Simulation summary

Sc$_3$Cu$_4$Ge$_4$ (Immm) was studied in r2SCAN, where its total magnetic moment per atom equals 0.0 μB/atom.
PtC2O4N3H8Cl2 (P-1) was studied in HSE06, where its calculated E$_g$^dir equals 3.42 eV and its calculated band gap in the presence of spin-orbit coupling equals 3.10 eV.
Within r2SCAN+rVV10, zinc-blende GaN is found to have a G-modulus of 112 GPa and an E of 284 GPa. In experiments on GaN (F-43m), the Young's modulus is 293 GPa (film, Berkovich nanoindentation). In experiments on GaN (hexagonal, P63mc), the shear modulus is 121 GPa (Voigt average of measured single-crystal stiffnesses).
Ag$_3$SnAs$_7$ (P2$_1$/m) was studied in r2SCAN, where its volume per atom equals 23 Å3/atom.
Within r2SCAN, the NiZnAl$_4$ (001) surface (I4/mcm) (NSP calculation) is found to have a surface energy σ of 1.3 J m⁻².
Li$_4$V$_5$O$_{10}$ (P1) was studied in r2SCAN+U, where its B$_0$ equals 123 GPa.
Within the study of a defect in HSE06 (with r2SCAN+rVV10's lattice and size correction), O on N's site in Rb2Pt(CN)4 (Imma) is found to have a deepest defect energy level above the VBM or below the CBM, whichever is closer (DFT-HSE06) of 0.83 eV and a dopant donor level below the CBM (HSE06) of 0.83 eV.
MgCdGe2As4 (I-4) was studied in the study of doping limits (r2SCAN+rVV10, against HSE06's band edges), where its CBM energy minus n-type Fermi-level pinning energy equals -0.112 eV and its E$_{pin}$(p-type) − E$_{VBM}$ equals 0.06 eV.
Within r2SCANh, Lu6In5AlO18 (Cm) is found to have a total magnetic moment per atom of 0.0 μB/atom.
Within r2SCAN, the Pb$_2$PrSbO$_6$ (01$\bar{1}$2) surface (R$\bar{3}$) (remark: 4f levels left out) is found to have an electron affinity χ from a semilocal functional of 2.07 eV and a semilocal ionization energy of 5.38 eV.
Neutral V$_\text{O}$ in Zn$_3$Ta$_2$O$_8$ (C2/c) (O-rich conditions) was studied in r2SCAN, where its E$_{form}$ equals 5.2 eV.
Na$_5$BrCl$_4$ (R$\bar{3}$m) was studied in r2SCAN, where its density equals 2.44 g/cm3, its formation energy with respect to competing phases equals 4 meV per atom and its cohesive energy E$_c$ equals 3.23 eV per atom.